Calculated properties

[HSE06] IrBiTe (001) (P213, No. 198), 16.3 Å slab: VBM depth below vacuum = 4.96 eV
[HISS] CoTeMoO6, neutral oxygen vacancy (V_O) (1-fold site) in a sheet, supercell size: 36 atoms (remark: not the ground state; doubtful): VBM depth below vacuum = 6.65 eV
[HSE06] TiO2-II (Pbcn), (110) surface, 7.0 Å film: VBM depth below vacuum = 8.57 eV; vs measured: TiO2 (P42/mnm): ionisation energy = 8.2 eV ((110) face)
[HISS] HfTiSe3Te (Pm, No. 6), two-dimensional structure, N = 2 layers (remark: doubtful): VBM depth below vacuum = 5.29 eV
[rVV10] 4H-CdBr2, two-dimensional structure, N = 4 layers: VBM depth below vacuum = 7.28 eV
[PBEsol+D3(BJ)] SrBeAsH (11-20) (P3m1, No. 156), 4.0 Å slab: VBM depth below vacuum = 4.20 eV
[r²SCAN] ordered Cd0.5Hg0.5Te (110) (I-42d, No. 122), 6.9 Å slab: VBM depth below vacuum = 5.28 eV
[r²SCAN] CdZn3S2Se2 (010) (Cm, No. 8), 7.9 Å slab: VBM depth below vacuum = 6.14 eV
[HISS+SOC] HgAlSCl (11-20) (P3m1, No. 156), 9.1 Å slab: VBM depth below vacuum = 5.81 eV
[HSE06] CsNaSb (100) (I4/mmm, No. 139), 5.5 Å slab (remark: doubtful: this k-mesh is coarse for a metal): VBM depth below vacuum = 1.58 eV
[HISS] InGa2As3 (C2221), (110) surface, 11.0 Å film: VBM depth below vacuum = 5.11 eV
[HSEsol] YI3, sheet: VBM depth below vacuum = 7.31 eV
[r²SCAN] CdZn2Se3 (Cc), (010) surface, 18.4 Å film: VBM depth below vacuum = 5.91 eV
[LDA] rhombohedral CrCl3 (R-3), sheet, 1 layer: VBM depth below vacuum = 6.66 eV
[LDA] Li2SrSe2 (11-20) (P-3m1, No. 164), 8.6 Å slab: VBM depth below vacuum = 4.99 eV
[r²SCAN+D3(BJ)] Cu2Ge3O8 (100) (C2/m, No. 12), 9.6 Å slab (remark: not the ground state): VBM depth below vacuum = 6.18 eV
[GGA-PBEsol] BaZnP, slab model of the (010) surface, thickness: approx. 12 Å, indexing: ordered cell, substitution: Cd for outermost Zn: VBM depth below vacuum = 3.06 eV
[LDA] ScAgP2Se6 (P-31c, No. 163), two-dimensional structure, N = 4 layers (remark: doubtful: the cell may not be fully relaxed): VBM depth below vacuum = 5.76 eV
[HSE06] orthorhombic EuCoO3 (001), 10.5 Å slab: VBM depth below vacuum = 6.67 eV
[GGA-PBEsol] Bi2InS4I (010) (C2/m, No. 12), 7.9 Å slab: VBM depth below vacuum = 6.08 eV
[HSE06+D3(BJ)] PdF4 (Cmce, No. 64), two-dimensional structure, 1L: VBM depth below vacuum = 10.69 eV
[LDA] SnFBr (P21/m, No. 11), two-dimensional structure, N = 2 layers (remark: doubtful: the cells may differ in a second way, such as a distortion that only some of them made, so their differences needn't come from the stated change): VBM depth below vacuum = 5.74 eV
[vdW-DF3-opt2] CsAlTe2 (100) (I4/mcm, No. 140), 13.5 Å slab: VBM depth below vacuum = 5.34 eV
[HSE03+SOC] HfTeSe4 (C2/m, No. 12), two-dimensional structure, N = 2 layers: VBM depth below vacuum = 5.69 eV